Computed values

DFT-PBEsol gives Sr3HfTi2O9 (space group P4/mmm, tetragonal) (-0.5% (100) biaxial strain) a theoretical smallest direct gap of 2.057 eV.
DFT-PBE predicts that Fe2PtNi (space group Cmmm, orthorhombic) has a lattice constant a of 5.204 Å, a lattice constant b of 7.406 Å, a lattice constant c of 2.654 Å, a density of 11.87 g/cm³ and a mean distance to the nearest neighbour of 2.602 Å.
PET-OMat-S (machine-learned potential) predicts that ScPdC2 (space group P4/nmm) (remark: without LO-TO splitting) has a highest zone-center phonon frequency of 1386 cm-1.
HSE06@PBE gives La2NF2Br (space group P-6m2, hexagonal) (remark: doubtful) a theoretical smallest direct gap of 4.849 eV.
optB88-vdW gives hafnon (hafnium(IV) silicate) (+3.6% strain applied along the [100] axis) a hole mass (harmonic mean over directions) of 2.241 m_e.
PBE+D3(BJ) gives SbNbAs2Cl2 (space group P3m1) a volume of 23 Å³/atom.
DFT-PBE gives CrMoN2 (space group Pmm2, orthorhombic) a density of states within about 0.2 eV of the Fermi level of 0.651 states/eV per atom and a mean Fermi velocity of 3.420 10⁵ m/s.
rev-vdW-DF2 gives TaWSe4 (space group P-6m2, hexagonal) (same cell size and shape as TaWS4) a density of states within about 0.2 eV of the Fermi level of 0.478 states/eV per atom.
DFT (LDA) gives HSe (space group P41212, tetragonal) a theoretical band gap of 2.2 eV.
DFT-PBEsol gives MgCd2ZnO4 (space group P3m1, trigonal) an elastic Debye temperature of 303.7 K.
r2SCAN+D3(BJ)-ATM gives K2Sb2Al2O7 (space group P-3m1, trigonal) (shear strain of +1.2% between the [1-100] and [0001] directions) an energy relative to the unstrained cell of 0.102 meV/atom and a shear stress of 0.162 GPa.
Stillinger-Weber (force field) predicts that Cd4HgTe5 (space group I-4, tetragonal) has a bulk modulus of 43 GPa.
PET-OMAD-S (machine-learned potential) predicts that InGaAsBi (space group Pmm2) has a shear modulus (Hill average) of 18.29 GPa, a Young's modulus (Hill average) of 48.38 GPa, a Poisson's ratio (Hill average) of 0.322, a longitudinal speed of sound in a polycrystal of 3.269 km/s, a transverse speed of sound in a polycrystal of 1.674 km/s and an elastic Debye temperature of 180.1 K.
DFT-PBE predicts that monoclinic caustic soda (remark: doubtful) has a hole mass (harmonic mean over directions) of 1.401 m_e.
DFT-PBEsol predicts that paratellurite (tellurium(IV) oxide) (-1.2% strain applied along the [110] axis) has a lowest optical phonon at the zone centre (negative if imaginary) of 62.32 cm⁻¹, a mean electronic relative permittivity of 6.192 and a long-wavelength refractive index (mean over directions) of 2.488. Experimentally, unstrained TeO2 (alpha, tetragonal paratellurite, P41212) has an electronic permittivity of 5.38 (single crystal, along c, 300 K, FT-IR reflectance). Experimentally, unstrained TeO2 (tetragonal, P41212) has a refractive index of 2.3 (single crystal, at 630 nm).
DFT-PBE gives LaYGa2O6 (space group R32, rhombohedral) (pressurized to 15 GPa) a volume of 11 Å³/atom.
DFT-PBEsol predicts that germanium oxide (space group C2221, orthorhombic) has a density of 3.548 g/cm³, a mean distance to the nearest neighbour of 1.739 Å, a lattice constant a of 5.033 Å, a lattice constant b of 9.019 Å, a lattice constant c of 8.629 Å and a mean distance from the Ge site to its 4 nearest neighbours of 1.747 Å. When GeO2 (phase not stated) is measured, the density is 4.28 g/cm³.
DFT-PBE predicts that Ga2InSb2As (space group P3m1) (at 6 GPa) has a theoretical smallest direct gap of 0.303 eV.
DFT (LDA) predicts that an atomically thin sheet of Sn3Se5S (under an in-plane biaxial strain of +2%) has a theoretical band gap of 0.9 eV.
RPBE gives NiPdAs (space group P-62m, hexagonal) a theoretical band gap of 0.0 eV.
DFT-PBEsol gives V4AlN3 (space group P63/mmc, hexagonal) a density of 5.604 g/cm³, a mean distance to the nearest neighbour of 2.081 Å, a lattice constant a of 2.900 Å, a lattice constant c of 22.19 Å and a mean distance from the V site to its first shell of neighbours of 2.015 Å.
PET-OMAD-S (machine-learned potential) predicts that hexagonal trilithium antimonide has a formation energy of -0.6 eV/atom.
WC gives B1 strontium monosulfide (+3% strain applied along the [001] axis) a hole mass (harmonic mean over directions) of 0.500 m_e, an energy relative to the unstrained cell of 8.392 meV/atom and a uniaxial stress, positive in tension of 3.146 GPa.
DFT-PBEsol predicts that CuZrWO6 (space group P42nm, tetragonal) has a net magnetic moment of 0.1 μB/atom.